crystal; space group; case; measured; theory; remark; result
Li2AgSn; F-43m; -; -; PET-OMAD-S (machine-learned potential); -; formation energy per atom -0.40 eV per atom
LiPt2Sn(10-10) slab; P6_3/mmc; t_film = 11.7 Å; -; PBE; -; electron work function 4.57 eV
NaLaO2; I41/amd; (110) surface, 10.2 Å film; -; HSEsol; -; calculated band gap 3.07 eV
In2AuSb3(010) slab; Imm2; t_film = 14.0 Å; -; PBE; -; density of states within about 0.2 eV of the Fermi energy 0.396 states/eV per atom
PdNi; R-3m; (11-20) surface, 8.1 Å film; -; PBEsol; -; electron work function 4.50 eV
PtPdSi2(010) slab; Pmc2_1; t_film = 18.2 Å; -; rev-vdW-DF2; -; density of states within about 0.2 eV of the Fermi energy 0.417 states/eV per atom
Nb3Ir; Pm-3n; -; volume = 16.92 Å³/atom (diffraction); r2SCAN; -; mean atomic volume 17.1 Å^3/atom
Hf12AsS20Se3; R3; -; -; PBE+D3(BJ); doubtful; largest on-site spin moment 0.039 μ_B
Cs3OCl(010) slab; Pnma; t_film = 4.5 Å; -; PBE; -; calculated minimum direct band gap 1.129 eV
HfPtSe4; P-3m1; substitutional Br impurity at the Se site (next to 3 Pt), sublattice concentration 1/16; -; r2SCAN+rVV10; doubtful; density of states within about 0.4 eV of the Fermi energy 0.206 states/eV per atom
Na2TaNbO6; R3; -; -; r2SCANh; doubtful: it includes the strain energy of another functional's geometry; ΔH_mix relative to NaNbO3 (R-3) and NaTaO3 (R-3) 1.045 meV atom⁻¹
ordered Sb2Se1.5S1.5; P2/m; 2D sheet, 2L; -; PBE+D3(BJ); -; energy of cleavage 0.38 J/m2
In3NAs2(100) slab; Imm2; t_film = 6.0 Å; -; PBE; doubtful: it includes the strain energy of another functional's geometry; surface energy 0.52 J/m2
ordered Mg0.5Zn0.5O(100) slab; Cmmm; t_film = 7.9 Å; -; r2SCAN; -; electron work function 6.05 eV
In3Ga3As5Sb; P3m1; substitutional Ge impurity at the As site (site 1 of 5), sublattice concentration 1/20; -; r2SCAN; -; "unit cell dimension a 4.199 Å; unit-cell parameter c 20.93 Å; mean distance between the dopant and its 4 nearest neighbours 2.499 Å; relative change in mean atomic volume -0.245 %"
ordered Mg0.5Zn0.5Cl2; P2/m; 2D sheet, 2L; -; PBEsol+D3(BJ); -; ionization energy 8.06 eV
BaSeS; Cc; -; -; SevenNet-0+D3(BJ) (machine-learned potential); -; lowest zone-center optical phonon frequency (negative if imaginary) 41.70 1/cm
GaTaTe4; P2/m; 2D sheet, 2L; -; PBE+rVV10L; -; electron work function 4.86 eV
Zr2Ir; I4/mcm; (101) surface, 10.6 Å film; -; LDA; doubtful: it includes the strain energy of another functional's geometry; surface energy 2.26 J/m2
2H-WS2; P63/mmc; sheet, 2 layers; WS2 (R3m): ionisation energy = 5.74 eV (film, 1 layer); HSE06@PBE; -; ionization energy 5.56 eV
NaLiTaNbO6; R3; -; -; HSE06@PBE; -; calculated band gap 5.09 eV
ZrTiO4; I-4m2; (100) surface, 7.8 Å film; -; r2SCAN; -; EA 3.79 eV
LaSbTe(100) slab; P4/nmm; t_film = 8.7 Å; -; LDA; doubtful: the gap is so narrow that the bands may be crossed or inverted; calculated minimum direct band gap 0.152 eV
PtPdTe2Se2; P3m1; neutral Pd self-interstitial, 36-atom simulation cell, with respect to the elemental phases; -; PBEsol; -; formation energy 0.19 eV